rVV10 gives AlPbTe3 (space group P-31m) (remark: without LO-TO splitting) a highest phonon wavenumber at q = 0 (without LO–TO splitting) of 223 cm⁻¹.

r2SCAN gives LiHTe (space group P2_1/m) (remark: doubtful: it relaxed to a cell whose proportions differ from the given one's by over 8%) a polycrystalline shear wave velocity of 1.419 km/s and a Debye temperature derived from elastic moduli of 170.5 K.

HSE06 gives Ba2Cu2Cd2S5 (space group C2/m) (under uniaxial strain of +1% in the [001] direction) a calculated smallest direct gap of 2.193 eV. In the lab, unstrained Ba2Cu2Cd2S5 (C2/m) shows a band gap of 2.21 eV (UV-vis diffuse reflectance).

HSE06 gives Nb4Rh4BiSb3 (space group P-43m) an E_f of -0.5 eV/atom.

HSE06+D3 predicts that Hf2SnS6 (space group P-3m1) (1.5 GPa) has a lattice parameter a of 3.603 Å, a lattice parameter c of 17.36 Å, a theoretical density of 5.682 g/cm3, an average nearest-neighbor distance of 2.531 Å, a distance from sulfur to the closest atom in its first coordination shell of 2.526 Å and a longest S bond length in the first coordination shell of 2.541 Å.

PBEsol gives Y4Ru3In (space group P4/mmm) an intrinsic resistivity at 300 K of 15 μΩ-cm.

LDA predicts that Ga3Al2BP6 (space group P3m1) has a calculated smallest direct gap of 0.768 eV.

r2SCAN gives B6C (space group R-3m) a lattice parameter a of 5.541 Å, a lattice parameter c of 12.22 Å, a theoretical density of 2.357 g/cm3 and an average nearest-neighbor distance of 1.611 Å.

MVS gives ZrVO4 (space group Pc) (remark: doubtful: the gap is so narrow that the bands may be crossed or inverted) a calculated band-gap energy of 0.0 eV.

PBEsol predicts that Mg5SSe4 (space group Immm) (remark: doubtful) has an electron effective mass of 0.29 m_e.

PET-MAD-S 1.6 (machine-learned potential) predicts that Hf3ZrSi2 (space group Fmm2) has a highest Γ-point phonon frequency of the simulation cell of 322.3 cm⁻¹ and a mixing enthalpy with respect to I4/mcm Hf2Si and I4/mcm Zr2Si of 0.519 meV per atom.

DD-RSH-CAM gives Ca2AuO2Br (space group R-3m) a calculated smallest direct gap of 5.050 eV.

PET-OMat-S (machine-learned potential) predicts that Zr6CN5 (space group P-3m1) has a lowest zone-center optical phonon frequency (negative if imaginary) of 86.47 cm⁻¹.

r2SCAN predicts that NbGa (space group Cmcm) (remark: without LO-TO splitting) has a highest phonon wavenumber at q = 0 (without LO–TO splitting) of 299 cm⁻¹.

evGW@r2SCAN predicts that Sr3Sc4O9 (space group R-3) has a calculated band-gap energy of 6.3 eV.

PBEsol gives Zr2TiPtSi4 (space group Pm) a theoretical density of 7.055 g/cm3, an average nearest-neighbor distance of 2.532 Å, a lattice parameter a of 5.230 Å, a cell length b of 3.804 Å, a lattice parameter c of 6.409 Å and an angle between the a and c axes of the conventional cell of 96.93 deg.